At the r2SCAN+U+rVV10 level, Cs4NaMn3Br12 (Im-3m) shows a magnetic moment of 0.70 μB/atom.

At the r2SCAN+U+rVV10 level, SrMnInBr5 (C2/c) shows a magnetic moment of 0.00 μB/atom.

According to r2SCAN, RhPt6Al (P4/mmm) has a magnetic moment of 0.29 μB/atom.

At the r2SCAN+U+rVV10 level, LiV2F10·2H2O (P1) shows a magnetic moment of 0.05 μB/atom.

According to r2SCAN+U, cubic Mn3B7O13Br boracite has a magnetic moment of 0.00 μB/atom.

According to r2SCAN+U+rVV10, MoBr2Cl3 (P-1) has a magnetic moment of 0.17 μB/atom.

At the r2SCAN+U level, HgFeNpO6 (P42nm) shows a magnetic moment of 0.00 μB/atom.

At the r2SCAN+U level, Ca(VO)2(PO4)2·4H2O (P1) shows a magnetic moment of 0.07 μB/atom.

At the r2SCAN level, La4In3 (R-3) shows a magnetic moment of 0.00 μB/atom.

According to r2SCAN+U, Co2MnV3(PO4)6 (P1) has a magnetic moment of 0.39 μB/atom.

According to r2SCAN, Zr3VZn8 (R3m) has a magnetic moment of 0.11 μB/atom.

At the r2SCAN level, GdF3 (Pnma) shows a magnetic moment of 1.75 μB/atom. As measured, it has a saturation moment per atom of 1.75 μB (powder, 2 K, VSM magnetometry).

According to r2SCAN, Y4Au2O (P21/m) has a magnetic moment of 0.03 μB/atom.

At the r2SCAN+U level, SrGa3Cr9O19 (P63/mmc) shows a magnetic moment of 0.00 μB/atom.

At the r2SCAN+U level, Pb(VO)2(PO4)2 (P21/c) shows a magnetic moment of 0.00 μB/atom.

According to r2SCAN+U, CaVO3 (P-1) has a magnetic moment of 0.20 μB/atom.

According to r2SCAN+U, Li3Mn2Cl8 (C2/m) has a magnetic moment of 0.69 μB/atom.

At the r2SCAN level, Sc2ZrGa (Pmma) shows a magnetic moment of 0.00 μB/atom.

According to r2SCAN, CePtIn4 (Cmcm) has a magnetic moment of 0.00 μB/atom.

According to r2SCAN, Zr4FePt (P4/mcc) has a magnetic moment of 0.27 μB/atom.

According to r2SCAN, MnPt3Ga (C2/c) has a magnetic moment of 0.00 μB/atom.

According to r2SCAN+U, Cs2Ni3F8 (C2/m) has a magnetic moment of 0.15 μB/atom.

According to r2SCAN+U+rVV10, NaVI4 (P-1) has a magnetic moment of 0.33 μB/atom.

According to r2SCAN+rVV10, Ce2PBr2 (P-3m1) has a magnetic moment of 0.44 μB/atom.

At the r2SCAN level, Co7Si (Fm-3m) shows a magnetic moment of 1.44 μB/atom.

According to r2SCAN, ScCoH3 (Cmcm) has a magnetic moment of 0.00 μB/atom.

According to r2SCAN, Hf3Co2Au3 (P-62m) has a magnetic moment of 0.00 μB/atom.

According to r2SCAN+rVV10, RbTl2MnS4 (I-42m) has a magnetic moment of 0.00 μB/atom.

At the r2SCAN+rVV10 level, RbCeSe2 (P63/mmc) shows a magnetic moment of 0.00 μB/atom.

At the r2SCAN+U level, RaCo2(AsO4)2 (R-3) shows a magnetic moment of 0.46 μB/atom.

At the r2SCAN level, Fe3Co2Ni3 (Immm) shows a magnetic moment of 1.79 μB/atom.

At the r2SCAN level, Mo3CoPtN (P213) shows a magnetic moment of 0.26 μB/atom.